Within PBE, ZrNbN2 [P4/mmm] is found to have an elastic constant C13 of 132.3 GPa, an elastic constant C33 of 550.5 GPa, an elastic constant C44 of 110.4 GPa, a Poisson's ratio (Hill average) of 0.281, a longitudinal speed of sound in a polycrystal of 7.770 km/s and a transverse speed of sound in a polycrystal of 4.291 km/s.
Within r²SCAN, Mo3Al [Immm] (+4.5% shear strain between [010] and [001]) is found to have a mean distance to the nearest neighbour of 2.659 Å, a shortest distance from Al to its first shell of neighbours of 2.718 Å and a longest distance from Al to its first shell of neighbours of 3.177 Å.
Within GLLB-SC, SnGe2Si3N8 [Pm] ((001) in-plane biaxial strain of +1.2%) is found to have an electron effective mass of 0.35 electron masses.
Within PBEsol, anatase (TiO2) ((001) in-plane biaxial strain of +1%) is found to have a strain normal to the (001) plane of -1.468 %.
Within PBEsol, Al4AsSb3 [Cm] (+0.75% biaxial strain in the (010) plane) is found to have a hole mass (harmonic mean over directions) of 0.175 m_e, an energy relative to the unstrained cell of 1.077 meV/atom and a mean in-plane stress, positive in tension of 0.860 GPa.
Within PET-OMat-S+D3(BJ) (machine-learned potential), ZnGaAlO4 [Imma] ((100) in-plane biaxial strain of +4.5%) is found to have a volume of 10.7 Å³ per atom.
TaWC2 [C2/m] (strained +3% in shear between [001] and [010]) was studied in r²SCAN, where its mean distance to the nearest neighbour equals 2.155 Å, its shortest distance from C to its first shell of neighbours equals 2.099 Å and its longest distance from C to its first shell of neighbours equals 2.317 Å.
AlB3N2As2 [R3m] was studied in revTPSS, where its density of states within about 0.2 eV of the Fermi level equals 0.039 states/eV per atom.
HfTiO4 [Pc] ((010) in-plane biaxial strain of -1%) was studied in PBEsol (remark: doubtful), where its electron effective mass equals 3.02 electron masses.
Within rVV10, InBN2 [Pmma] (remark: without LO-TO splitting) is found to have a highest zone-center phonon of 1271 cm⁻¹.
Within LDA, AuAlC2O6 [R-3] is found to have a formation energy of -1.72 eV per atom.
HfTa2C3 [Immm] ((001) in-plane biaxial strain of -1.5%, no out-of-plane cell relaxation) was studied in PET-OMAD-S (machine-learned potential), where its energy relative to the unstrained cell equals 11.11 meV/atom and its mean in-plane stress, positive in tension equals -10.88 GPa.
SnSiO4 [I41md] was studied in HSE06@PBE, where its computed smallest direct gap equals 3.984 eV.
Within PBEsol, TiNbP2 [P-6m2] (under 6 GPa) is found to have a density of states within about 0.2 eV of the Fermi level of 0.640 states/eV per atom and a mean Fermi velocity of 3.845 10⁵ m/s.
Fe5Ni [C2/m] was studied in PET-OMat-S (machine-learned potential), where its bulk modulus equals 152 GPa.
Within PET-OMat-S (machine-learned potential), NbTi3Si2Ge2 [Pmmm] (+0.75% uniaxial strain parallel to [010]) is found to have a volume of 15.9 Å³ per atom.
Within LDA, GaAl4P5 [Imm2] (remark: doubtful) is found to have an electron effective mass of 0.32 electron masses.
LaScO3 [R-3c] was studied in MACE-MPA-0 (machine-learned potential), where its formation energy equals -3.66 eV per atom.
HfWTi2O8 [Cmmm] (-3% uniaxial strain along [100]) was studied in r²SCAN, where its lattice constant a equals 6.409 Å, its lattice constant b equals 6.652 Å, its lattice constant c equals 6.176 Å, its density equals 7.392 g/cm³, its mean distance to the nearest neighbour equals 1.963 Å and its shortest distance from O to its first shell of neighbours equals 1.939 Å.
Within rev-vdW-DF2, SnF4 [I4/mmm] is found to have a volume of 13.4 Å³ per atom. When SnF4 (I4/mmm) is measured, the volume is 13.01 Å³/atom (diffraction).
Cd2GeSiN4 [P21] was studied in PBEsol, where its mean distance from the Cd site to its 4 nearest neighbours equals 2.260 Å.
Hf2S3Se [P3m1] ((0001) in-plane biaxial strain of +3%, no out-of-plane cell relaxation) was studied in HSE06, where its computed smallest direct gap equals 2.319 eV.
SnSiC2 [P-4m2] (-0.8% uniaxial strain along [100]) was studied in PBE, where its electron effective mass equals 0.31 electron masses.
hexagonal NiSb was studied in PBEsol, where its lattice constant a equals 3.912 Å, its lattice constant c equals 5.077 Å, its density equals 8.906 g/cm³ and its mean distance to the nearest neighbour equals 2.565 Å. When it is measured, a = 3.95 Å (NiAs type) and the density is 8.74 g/cm³ (breithauptite, X-ray density).
Within PET-MAD-S 1.6 (machine-learned potential), InAl3N4 [Pm] is found to have a formation energy of -1.21 eV per atom.
Within HSE06@PBE, CsYCdSe3 [Cmcm] (strained +2.4% in shear between [010] and [001]) is found to have a computed band gap of 3.07 eV. As measured, CsYCdSe3 (Cmcm) has an optical gap of 2.54 eV (for light along the 11.1 Å axis, at an unstated temperature, by optical absorption, on a single crystal).
LaLu2TiO6 [P3m1] was studied in PBEsol, where its density of states within about 0.2 eV of the Fermi level equals 0.202 states/eV per atom, its spin polarisation near the Fermi level equals 97.98 % and its largest spin moment on one atom equals 0.767 μB.
Within PBEsol, RbKZn2F6 [P4/mmm] is found to have a volume of 13.6 Å³ per atom.
Within r²SCAN, Zr2Si3C3Sn2 [P3m1] (under 4 GPa) is found to have a lattice constant a of 3.164 Å, a lattice constant c of 18.48 Å, a density of 5.599 g/cm³, a mean distance to the nearest neighbour of 2.121 Å, a shortest distance from Si to its first shell of neighbours of 1.806 Å and a longest distance from Si to its first shell of neighbours of 1.935 Å.
Within LDA, Pb3AsPO8 [R3m] (under 4 GPa) is found to have a change in volume of -3.653 %.
Within HSE06, 3C-GaP is found to have a computed smallest direct gap of 2.336 eV. Experimentally, it has a smallest direct gap of 2.78 eV (E0 end point of the alloy series).
MgTe [F-43m] was studied in PBE, where its volume equals 34.5 Å³ per atom. Experiment gives MgTe (P63mc) a volume of 32.42 Å³/atom (diffraction).